{"formula": "Nb4Ru", "sg": "#12", "xc": "MACE-MPA-0 (machine-learned potential)", "volume [Å³/atom]": 17}
{"formula": "ScMnPb", "sg": "P-62m", "xc": "PET-OMat-S (machine-learned potential)", "volume [Å³/atom]": 21}
{"formula": "Zn6S5Se", "sg": "#157", "xc": "r²SCAN", "volume [Å³/atom]": 20}
{"formula": "ordered Ta0.5Nb0.5W2Mo5", "sg": "#123", "xc": "GGA-PBEsol", "volume [Å³/atom]": 16}
{"formula": "WTiC2", "sg": "P31m", "xc": "GGA-PBEsol", "volume [Å³/atom]": 11}
{"formula": "Ru2PdNiSi4", "sg": "#6", "xc": "GGA-PBEsol", "volume [Å³/atom]": 13}
{"formula": "MgNiIn", "sg": "Pnma", "xc": "SevenNet-l3i5 (machine-learned potential)", "volume [Å³/atom]": 19}
{"formula": "CaMg5Se6", "sg": "#157", "xc": "MS1", "volume [Å³/atom]": 28}
{"formula": "RhNiGe4", "sg": "#12", "xc": "GGA-PBEsol", "volume [Å³/atom]": 16}
{"formula": "Sc2GeN", "sg": "P63/mmc", "xc": "GGA-PBEsol", "volume [Å³/atom]": 15}
{"formula": "Ba3Si2As4", "sg": "C2/c", "xc": "r²SCAN", "volume [Å³/atom]": 31, "measured": "volume 30.00 Å³/atom (diffraction)"}
{"formula": "BaZn2AlSn", "sg": "#107", "xc": "PET-MAD-S 1.6 (machine-learned potential)", "volume [Å³/atom]": 24}
{"formula": "Sc3Ag2Ga4", "sg": "C2/m", "xc": "r2SCAN+rVV10", "volume [Å³/atom]": 18}
{"formula": "ScVO3", "sg": "Pnma", "xc": "GGA-PBEsol", "volume [Å³/atom]": 10}
{"formula": "TaRuCu2", "sg": "#139", "xc": "PET-MAD-S 1.6 (machine-learned potential)", "volume [Å³/atom]": 14}
{"formula": "PtRh3Al4", "sg": "#229", "xc": "GGA-PBEsol", "volume [Å³/atom]": 13}
{"formula": "Pb3CdSeTe3", "sg": "Cm", "xc": "SevenNet-l3i5 (machine-learned potential)", "volume [Å³/atom]": 32}
{"formula": "YNi2B2C", "sg": "I4/mmm", "xc": "GGA-PBEsol", "volume [Å³/atom]": 11}
{"formula": "La3In3Sc2O12", "sg": "#146", "xc": "r²SCAN", "volume [Å³/atom]": 15}
{"formula": "Pt3Te8", "sg": "#148", "xc": "MACE-MPA-0 (machine-learned potential)", "volume [Å³/atom]": 26}
{"formula": "Hg6ZnCd5Se4Te8", "sg": "#42", "xc": "PET-MAD-S 1.6 (machine-learned potential)", "volume [Å³/atom]": 33}
{"formula": "Cd5S2SeTe2", "sg": "Cm", "xc": "MACE-MPA-0 (machine-learned potential)", "volume [Å³/atom]": 31}
{"formula": "Ca2PtAu", "sg": "P21/m", "xc": "r2SCAN+SOC", "volume [Å³/atom]": 24}
{"formula": "Pd2CuAl3", "sg": "#123", "xc": "GGA-PBEsol", "volume [Å³/atom]": 14}